With r2SCAN+U, we obtain for Ni2SiO4 (Fd-3m) a largest atomic moment of 1.70 μB, a magnetisation of 0.00 T and a lead of parallel spins over the best other order of -2 meV per magnetic atom. In the lab, Ni2SiO4 (Pnma) shows an ordered moment of 2.03 μB (for Ni, 2 K, neutron powder diffraction).
Calculations on D019 Fe3Ge (P63/mmc) with DFT (r2SCAN) yield a largest atomic moment of 2.67 μB, a magnetisation of 1.81 T, a size of the spin polarisation at Fermi level of 25 % and a lead of parallel spins over the best other order of 66 meV per magnetic atom. Measurements on Fe3Ge (P63/mmc) find an ordered moment of 2 μB (hexagonal kagome, Mn3Sn type, for Fe) and a saturation moment per atom of 1.65 μB (ε (hexagonal)).
Calculations on tetragonal La3Cu2 (I4/mmm, tetragonal) with DFT (r2SCAN) yield a largest atomic moment of 0.18 μB, a magnetisation of 0.00 T, a size of the spin polarisation at Fermi level of 0.00 % and a lead of parallel spins over the best other order of -7 meV per magnetic atom.
With DFT (r2SCAN), we obtain for rhombohedral NdThCo4 (R3m, rhombohedral) (remark: 4f moments left out) a largest atomic moment of 1.59 μB, a size of the spin polarisation at Fermi level of 0.00 % and a lead of parallel spins over the best other order of -7 meV per magnetic atom.
Calculations on triclinic La3Mo2O10 (P1, triclinic) with r2SCAN+U (remark: the magnetic order is undecided) yield a largest atomic moment of 0.48 μB, a magnetisation of 0.05 T and a lead of parallel spins over the best other order of 0.0 meV per magnetic atom.
Calculations on CuP3O9 (P212121) with r2SCAN+U yield a largest atomic moment of 1.12 μB, a magnetisation of 0.15 T and a lead of parallel spins over the best other order of 1 meV per magnetic atom.
Calculations on monoclinic HfVO4 (P2/c, monoclinic) with r2SCANh (remark: the magnetic order is undecided) yield a largest atomic moment of 0.77 μB, a magnetisation of 0.00 T and a lead of parallel spins over the best other order of -1 meV per magnetic atom.
Calculations on Ta4FeGa (P4/mmm) with DFT (r2SCAN) yield a largest atomic moment of 2.30 μB, a magnetisation of 0.00 T, a size of the spin polarisation at Fermi level of 0.00 % and a lead of parallel spins over the best other order of -7 meV per magnetic atom.